{"compound": "CaZnO2", "space_group": "P3m1, no. 156", "system": "neutral O vacancy (V_O) (site 1 of 6), supercell size: 36 atoms", "method": "HSE06@PBE", "computed max. energy gap near EF [eV]": 1.922, "computed gap between the highest occupied and lowest unoccupied levels [eV]": 1.620}
{"compound": "CuPt-ordered Ga0.5Al0.5As", "system": "substitutional Se impurity at the As site (Se_As) (next to 1 Al and 3 Ga), site fraction 1/14", "method": "PBE+D3(BJ)", "computed max. energy gap near EF [eV]": 0.539, "computed gap between the highest occupied and lowest unoccupied levels [eV]": 0.000}
{"compound": "HCdOCl", "space_group": "P6_3mc, no. 186", "method": "HSE06", "computed max. energy gap near EF [eV]": 4.095, "computed gap between the highest occupied and lowest unoccupied levels [eV]": 4.095}
{"compound": "orthorhombic BaTiO3", "experiment": "BaTiO3 (tetragonal, P4mm): band gap 3.3 eV", "method": "HSE03", "computed max. energy gap near EF [eV]": 3.550, "computed gap between the highest occupied and lowest unoccupied levels [eV]": 3.550}
{"compound": "InGa2N3", "space_group": "R3, no. 146", "system": "substitutional Al impurity at the In site (Al_In) (site 2 of 2), site fraction 1/4", "method": "HSE06@PBE", "computed max. energy gap near EF [eV]": 2.121, "computed gap between the highest occupied and lowest unoccupied levels [eV]": 2.121}
{"compound": "ordered Hf0.25Zr0.25Ti0.5O2", "space_group": "Imm2, no. 44", "method": "r2SCAN", "computed max. energy gap near EF [eV]": 2.752, "computed gap between the highest occupied and lowest unoccupied levels [eV]": 2.752}
{"compound": "CdSnF6", "space_group": "R-3, no. 148", "system": "substitutional Al impurity at the Sn site (Al_Sn), site fraction 1/4", "method": "PBE", "computed max. energy gap near EF [eV]": 3.812, "computed gap between the highest occupied and lowest unoccupied levels [eV]": 0.000}
{"compound": "Cd2Zn2S3Se", "space_group": "P3m1", "system": "neutral Cd-on-Zn antisite (site 3 of 4), 48-atom cell", "method": "HSE06+D3(BJ)", "computed max. energy gap near EF [eV]": 1.933, "computed gap between the highest occupied and lowest unoccupied levels [eV]": 1.933}
{"compound": "c-ZrO2", "experiment": "band gap 5.8 eV (cubic fluorite, indirect)", "method": "PBE", "computed max. energy gap near EF [eV]": 3.307, "computed gap between the highest occupied and lowest unoccupied levels [eV]": 3.307}
{"compound": "GaAl2N3", "space_group": "P3m1", "experiment": "GaAl2N3 (alloy, P63mc): band gap 4.87 eV (film, optical transmittance and reflectance)", "method": "HSE06@PBE", "computed max. energy gap near EF [eV]": 4.289, "computed gap between the highest occupied and lowest unoccupied levels [eV]": 4.289}
{"compound": "HfSn3O8", "space_group": "Pmmm", "system": "Fe substituting for Sn (site 2 of 3), 1 in 6", "method": "r2SCAN", "remark": "doubtful", "computed max. energy gap near EF [eV]": 0.522}
{"compound": "InGa5P6", "space_group": "P3m1", "system": "Al substituting for Ga (site 3 of 5), 1 in 15", "method": "LDA", "computed max. energy gap near EF [eV]": 0.836, "computed gap between the highest occupied and lowest unoccupied levels [eV]": 0.836}